| crystal | space group | case | measured | method | volume [Å³ per atom] |
|---|---|---|---|---|---|
| In4Al2N5P | P3m1 | - | - | DFT (r2SCAN) | 15.4 |
| CuIn4AlS8 | P-42m | - | - | DFT-PBEsol | 23.5 |
| CuNiH3 | Pm-3m | - | - | r2SCAN+rVV10 | 6.4 |
| Ba2GeSiN4 | I-4 | - | - | r2SCAN+D3(BJ) | 14.9 |
| ZrV3C4 | Pmm2 | - | - | hybrid DFT (HSE06) | 12.2 |
| Li2GaAlO4 | I-4 | - | - | mBEEF | 10.4 |
| MgWRh2 | Cmmm | - | - | hybrid DFT (HSE06) | 14.6 |
| In5GaAs2Sb4 | P3m1 | - | - | SG4 | 31.4 |
| TaAu2Cu | P4/mmm | - | - | hybrid DFT (HSE06) | 16.0 |
| AlInWO6 | P312 | ε_biax = +1% in the (10-10) plane | - | PET-OMat-S (machine-learned potential) | 11.1 |
| K2MgGeSe4 | I-42m | ε_biax = +3.6% in the (110) plane | - | SevenNet-0 (machine-learned potential) | 29.5 |
| SrRu2P2 | Fmmm | - | - | hybrid DFT (HSE06) | 18.1 |
| In2GaP3 | P3m1 | ε_biax = -0.75% in the (0001) plane | - | PET-OMat-S (machine-learned potential) | 24.3 |
| MoNiCuAl | F-43m | - | - | DFT-PBEsol | 12.8 |
| NaRbKAs | F-43m | - | - | PET-MAD-S 1.6 (machine-learned potential) | 33.4 |
| CaPt3B | P4mm | - | - | DFT (r2SCAN) | 15.7 |
| Sn3GeO8 | P-4m2 | -1% biaxial strain in the (110) plane | - | r2SCAN+D3(BJ)-ATM | 12.6 |
| Mg2CdZnTe4 | Pmm2 | - | - | r2SCAN+D3(BJ)-ATM | 32.3 |
| Au2HgSiS3Te | Cm | - | - | hybrid DFT (HSE06) | 26.5 |
| Ca4BiTeSBr | I-4m2 | - | - | rVV10 | 30.1 |
| Lu2Ni2Te | P-6m2 | - | - | DFT-PBEsol | 20.5 |
| InSnF5 | Immm | ε_biax = +1.5% in the (001) plane | - | AM05 | 21.3 |
| Nb2W2MoC5 | P3m1 | - | - | rSCAN | 10.8 |
| CsZnBiBr6 | P312 | - | - | DFT-PBEsol | 38.7 |
| AlIr2Sn2 | P-3m1 | - | - | vdW-DF-cx | 18.1 |
| alpha-tantalum hemicarbide | - | - | volume 13.77 Å³/atom (293 K, diffraction) | LAK | 14.1 |
| Mg4S2SeTe | Amm2 | - | - | DFT-PBEsol | 25.9 |
| TaTi3Mo4 | Pmmm | - | - | DFT (r2SCAN) | 16.0 |
| TaPdGeSi | Pmn2_1 | - | - | DFT (r2SCAN) | 16.0 |
| CdRhPdZn | F-43m | - | - | DFT (LDA) | 14.4 |
| Cs2K2Mg4SbAs3 | I4mm | ε_biax = -0.75% in the (001) plane | - | PET-OMAD-S (machine-learned potential) | 29.7 |
| Rh2CdHg3 | Cmmm | - | - | DFT-PBEsol | 17.5 |